Simulation summary

Compound & Symmetry & Case & measured & Functional & Remark & Result \\
\hline
Pt3In7 & Im-3m & Mn_{Pt}, substituted fraction x = 1/12 & - & r2SCAN & - & lattice constant a 9.520 angstrom; mean dopant–neighbour distance over the 9 closest atoms 2.819 angstrom; volume change per atom 0.501 % \\
Ta2W4CN5 & P3m1 & - & - & WC & - & DOS within ~0.4 eV of E_F 0.335 states/eV per atom \\
Nb5V(010) slab & C2/m & 20.4 Å thick film & - & r2SCAN & - & DOS within ~0.2 eV of E_F 1.369 states/eV per atom \\
Li3TaO4 (lithium orthotantalate) & I-43m & neutral V_{O} (next to 3 Li and 3 Ta), supercell of 32 atoms & undoped Li3TaO4 (alloy, Fm-3m): band gap = 4.65 eV & GW (G0W0 from PBE) & doubtful & theoretical largest energy gap near the Fermi level 3.381 eV \\
Ga5Al2N5As2 & Cm & - & - & r2SCAN & - & formation enthalpy -0.56 eV/atom \\
Na4InBr5 & - & (100) slab, approx. thickness: 14 Å, orientation: {310} (parent cubic basis), substitution: Ag for outermost Na & - & HSE06 & - & theoretical energy gap 2.01 eV \\
L12 TaCo3 & - & - & a = 3.647 Å (α, fcc) & r2SCAN & - & lattice constant a 3.600 angstrom \\
NbMo4 & I4/m & (101) surface, 8.6 Å film & - & HSE06 & - & theoretical energy gap 0.00 eV \\
HfZrRuRh & F-43m & (110) surface, 6.9 Å film & - & HISS+SOC & doubtful: it includes the strain energy of another functional's geometry & surface formation energy 1.96 J/m^2 \\
Ca2AlSi & Amm2 & - & - & HSE06 & doubtful: it includes the strain energy of another functional's geometry & formation enthalpy -0.43 eV/atom \\
NbRu2NiAl2 & Amm2 & (010) surface, 4.2 Å film & - & HSE06 & - & DOS within ~0.2 eV of E_F 0.515 states/eV per atom \\
BaSc2ZrO6 & Pmn21 & Y_{Ba}, substituted fraction x = 1/4 & - & r2SCAN+rVV10 & - & net spin magnetisation per cell 1 Bohr magnetons; maximum atom-resolved spin moment 0.201 Bohr magnetons \\
YWN3 & Ama2 & (010) surface, 7.2 Å film & - & PBEsol & - & surface formation energy 1.04 J/m^2 \\
ZrPtSe2Te2 & P-3m1 & neutral V_{Pt}, supercell of 24 atoms & - & r2SCAN & - & DOS within ~0.4 eV of E_F 0.342 states/eV per atom \\
ordered PbS0.6Se0.2Te0.2 & Imm2 & - & - & r2SCAN & - & theoretical lowest direct bandgap 0.526 eV \\
SnPtO4 & - & neutral V_{Sn} in a sheet, supercell of 36 atoms & - & HSE06 & - & ionization energy 8.32 eV \\
Sc5TiIn6 & Immm & - & - & PBEsol & - & DOS within ~0.4 eV of E_F 0.767 states/eV per atom; spin polarisation near the Fermi level 9.11 %; G_H 45.98 GPa; E_Hill 115.2 GPa; maximum atom-resolved spin moment 1.136 Bohr magnetons; Hill-averaged Poisson ratio 0.252 \\
ordered InP0.5As0.5 & P3m1 & neutral V_{As} (site 3 of 4), supercell of 48 atoms & - & r2SCAN & - & maximum atom-resolved spin moment 0.091 Bohr magnetons \\
Y6C2PS3 & C2/m & - & - & r2SCAN & - & formation enthalpy -1.79 eV/atom \\
PuNTe & P4/nmm & Sb_{Te}, 25% Sb substitution & - & rVV10 & doubtful & c 7.692 angstrom \\
BaZnO2 (barium zincate) & Pna21 & (010) face, 11.0 Å thick film & - & HSE12 & - & theoretical energy gap 3.85 eV \\
wurtz-stannite Ag2CdSiS4 & - & vanadium-for-Cd substitution, substituted fraction x = 1/4 & - & BEEF-vdW & doubtful: it includes the strain energy of another functional's geometry & substitution energy 0.63 eV \\
ordered Cs0.25Rb0.75CO & Amm2 & - & - & PBEsol & - & average electron effective mass 0.60 mₑ \\
Pd9Cu2Bi & P4/mmm & Pt_{Pd} (site 2 of 4), substituted fraction x = 1/18 & - & r2SCAN & - & DOS within ~0.4 eV of E_F 0.785 states/eV per atom \\